Calculated properties

PBE+D3(BJ) gives W2MoReS8 (space group No. 44) a ΔE_f of -0.82 eV per atom.
LDA gives Ti2VS2Se4 (space group No. 156) (uniaxial strain ∥ [1-100]: -0.75%) a theoretical energy band gap of 0.00 eV.
GGA-PBEsol gives a nanosheet of NaBiCl4 an IP of 7.49 eV.
HSE gives rock-salt SrS (space group Fm-3m) a theoretical energy band gap of 3.48 eV. In experiments on it, the band gap is 4.1 eV.
GGA-PBEsol predicts that a sheet of As4Se3S3 (remark: doubtful: it relaxed to a cell whose proportions differ from the given one's by over 8%) has a conduction-band effective mass of 0.91 m₀.
r2SCAN+D3(BJ) predicts that GeS2 (space group No. 72) (+2.4% equibiaxial strain in (001), other strain components zero) has a m_h* (harmonic average over directions) of 2.095 m₀, an E_strained − E_unstrained of 1.921 meV/atom and an average in-plane normal stress (+ tensile, − compressive) of 0.455 GPa.
PET-OMat-S (machine-learned potential) gives Ti2CoCu (space group No. 123) a volume per atom of 13.7 Å³/atom.
HSE predicts that ZrPCl (space group No. 115) has a theoretical smallest valence-to-conduction band gap at the same k-point of 1.596 eV.
PBEsol+SOC predicts that MoP2 (space group C2/m) has a density of states within about 0.2 eV of the Fermi energy of 0.222 states/eV per atom.
SevenNet-l3i5+D3(BJ) (machine-learned potential) gives a nanosheet of Ga2TeSe (-1% in-plane uniaxial strain perpendicular to the shortest lattice vector) a lowest zone-center optical phonon frequency (negative if imaginary) of 35.45 cm-1.
LAK gives MoCr3O8 (space group P2/m) (-2.4% uniaxial strain along [001]) a theoretical energy band gap of 0.00 eV.
HSE06@PBE gives cubic perovskite CsCdF3 (+2% equibiaxial strain in (001), other strain components zero) a theoretical smallest valence-to-conduction band gap at the same k-point of 6.358 eV.
GGA-PBEsol gives MgCd4Se2Te3 (space group No. 119) a m_h* (harmonic average over directions) of 0.190 m₀.
GGA-PBE gives Zr4SiC (space group Imma) (+1.6% biaxial strain in the (001) plane, other dimensions held) a density of states within about 0.4 eV of the Fermi energy of 0.654 states/eV per atom.
GGA-PBEsol gives BiAsO4 (space group No. 82) (under 0.5 GPa pressure) a volume per atom of 22.2 Å³/atom. When BiAsO4 (P21/c) at ambient pressure is measured, the volume is 13.35 Å³/atom (diffraction).
GGA-PBE gives TmCr5Ga7 (space group No. 44) a ΔE_f of -0.15 eV per atom.